Calculated properties

Crystal  Symmetry  Case  Theory  Remark  Result  lab value
hexagonal boron nitride  P-6m2  C substituting for N (CN) (site 1 of 2), 1 in every 24 substituted  r²SCAN+rVV10  -  calculated widest DOS gap near the Fermi level EF 3.088 eV; calculated ε(lowest unoccupied) − ε(highest occupied) 1.045 eV  undoped BN (P-6m2): optical gap = 6.04 eV (deep-UV cryogenic micro-photoluminescence of the exciton)
hexagonal KCaCO3F  P-6m2  -  DFT (PBE)  -  volume per atom 15 Å³ per atom  volume = 14.34 Å³/atom (295 K, diffraction)
trigonal zirconium ditelluride  P-3m1  2D sheet, number of layers: 2  PBE+D3(BJ)  -  mean NN distance 2.885 angstrom; thickness between the outermost atoms 10.25 angstrom; mean interlayer spacing ⟨d⟩ 6.585 angstrom  -
tetragonal Pb2SnSe2Te(110)  I4/mmm  thickness t = 12.2 Å  r2SCAN meta-GGA  -  EA 3.4 eV  -
orthorhombic ordered Hf0.5Ti0.5S2  P2_12_12  -  DFT (PBE)  doubtful  effective mass of electrons 0.71 m₀  -
VCoSi  F-43m  -  DFT-LDA  -  hole effective mass (harmonic mean over directions) 0.662 m₀  -
ZnZrO3  R3c  neutral Zr vacancy, 40-atom cell  DFT (PBEsol)  -  mean outward relaxation of the nearest neighbours around the defect 0.201 angstrom; largest host-atom relaxation distance 0.463 angstrom  -
rhombohedral MgCu3  R-3m  -  DFT (PBEsol)  -  calculated energy gap 0.0 eV  -
stannous oxide  -  F substituting for O (FO) in a sheet, 25% F-doped  PBE+D3  -  density of states N(E) averaged over approximately EF ± 0.4 eV 0.398 states/eV per atom  -
B1 scandium mononitride(110)  -  thickness t = 6.4 Å  DFT (PBE)  -  calculated smallest direct gap 1.146 eV  bulk ScN (rock-salt, Fm-3m): smallest direct gap = 2.1 eV
tetragonal HfTaC2  P-4m2  -  DFT-LDA  -  volume per atom 14 Å³ per atom  -
trigonal Ga8Te3Se4S  P3m1  Zn substituting for Ga (ZnGa) (site 3 of 8), 1 in every 24 substituted  PBE+D3(BJ)  -  unit cell dimension a 3.884 angstrom; lattice parameter c 31.69 angstrom; average bond length at the dopant site (4 nearest neighbors) 2.436 angstrom; lattice volume change on a per-atom basis -1.121 %  -